First-principles data

Compound & Space group & Case & Method & Remark & Result & lab value \\
\hline
Ba2SnO4 & Pnma & - & PBEsol & without LO-TO splitting & highest optical phonon frequency at Γ 694 cm-1 & - \\
orthorhombic SnTiPb2O6 & Pmm2, no. 25 & - & HSE06 & - & calculated energy band gap 3.5 eV & - \\
monoclinic WReS4 & Pm, no. 6 & [100] axis strained uniaxially by +3% & PBE+D3(BJ) & - & unit cell dimension a 5.618 Å; b-axis lattice constant 3.107 Å; c lattice constant 6.254 Å; mass per unit volume 7.924 g/cm^3; average distance from each atom to its closest neighbor 2.394 Å; shortest Re nearest-neighbour distance 2.382 Å & - \\
Ta2O5 & Pmmn & +1.5% biaxial strain in the (001) plane & LDA & - & calculated lowest direct bandgap 2.630 eV & unstrained Ta2O5 (Amm2): band gap = 4.0 eV (powder, diffuse reflectance) \\
hexagonal MoW3Se8 & P-6m2, no. 187 & (0001) plane strained biaxially by -2% & PBE+D3(BJ) & - & unit cell dimension a 3.214 Å; c lattice constant 25.75 Å; mass per unit volume 9.217 g/cm^3; average distance from each atom to its closest neighbor 2.523 Å; shortest Mo nearest-neighbour distance 2.516 Å; first-shell Mo bond distance (max.) 2.516 Å & - \\
natroxalate (NaCO2) & - & - & WC & doubtful & hole conductivity effective mass (directional harmonic mean) 5.629 m0 & - \\
tetragonal Ru2CaPbO6 & I-42m, no. 121 & - & LDA & - & magnetic moment 0.2 μB/atom & - \\
trigonal AlYN2 & P3m1, no. 156 & - & GW (G0W0 from PBE) & - & calculated energy band gap 2.8 eV & - \\